Simulation summary

With rMS-RPBEl, we obtain for Mg2SiO4 (magnesium orthosilicate) in No. 164 ((0001) in-plane biaxial strain of -0.8%) a volume of 10.7 Å^3/atom. In experiments on unstrained Mg2SiO4 (Pnma), the volume is 10.31 Å³/atom (77 K, diffraction).